{"formula": "tetragonal Pt4Zr2HfSb4", "sg": "I-42m, no. 121", "xc": "PBEsol", "calculated smallest direct gap [eV]": 1.484}
{"formula": "face-centered cubic silver", "xc": "MACE-MPA-0 (machine-learned potential)", "volume [Å³/atom]": 18.0, "measured": "volume 17.05 Å³/atom (293 K, diffraction)"}